First-principles data

DFT-LDA predicts that NaInS2 (R-3m, No. 166) has an average volume per atom of 20.2 Å³ per atom. Experiment gives it a volume of 20.76 Å³/atom (diffraction).
GFN1-xTB (tight binding) predicts that Ag9Au (Pmmm) has an average volume per atom of 19.0 Å³ per atom.
PET-OMat-S (machine-learned potential) predicts that Ag5Au2SnSb (Imm2, No. 44) has an average volume per atom of 20.4 Å³ per atom.
SevenNet-0 (machine-learned potential) gives PdNiGe2 (P21/m) (at 6 GPa) an average volume per atom of 14.5 Å³ per atom.
r2SCAN+D3(BJ)-ATM gives Mg2ScAs2 (P-3m1, No. 164) (-3% (10-10) biaxial strain) an average volume per atom of 19.8 Å³ per atom.
PET-OMat-S (machine-learned potential) predicts that Na4Co7O16 (P21) has an average volume per atom of 11.2 Å³ per atom.
HISS predicts that SrCa3Mg4 (P4/mmm) has an average volume per atom of 33.5 Å³ per atom.
rVV10 gives C10H8N2 (P2_1/c, No. 14) an average volume per atom of 10.1 Å³ per atom. In experiments on it, the volume is 10.67 Å³/atom (100 K, diffraction).
PET-MAD-S 1.6 (machine-learned potential) predicts that In3AlP2Sb2 (Pm, No. 6) has an average volume per atom of 28.7 Å³ per atom.
r2SCAN+D4 gives Al3S4 (C2/m, No. 12) an average volume per atom of 17.3 Å³ per atom.
MACE-MPA-0 (machine-learned potential) predicts that Mo2RhNi (Pmmn, No. 59) (+0.75% (001) biaxial strain) has an average volume per atom of 14.2 Å³ per atom.
PET-MAD-S 1.6 (machine-learned potential) gives BaSF (C2/m, No. 12) an average volume per atom of 22.7 Å³ per atom. Experimentally, it has a volume of 22.68 Å³/atom (293 K, diffraction).
r2SCAN+D3(BJ) gives VReSe4 (Cm, No. 8) (under an applied pressure of 2 GPa) an average volume per atom of 19.3 Å³ per atom.
GAM gives Ba2PbSn2O7 (I4/mmm, No. 139) (under an applied pressure of 10 GPa) an average volume per atom of 14.8 Å³ per atom.
PET-OMAD-S (machine-learned potential) gives Cu2HfP2 (P-3m1) an average volume per atom of 14.9 Å³ per atom.
PET-MAD-S 1.6 (machine-learned potential) predicts that Ni3AgCuGa3 (Pmm2, No. 25) has an average volume per atom of 13.0 Å³ per atom.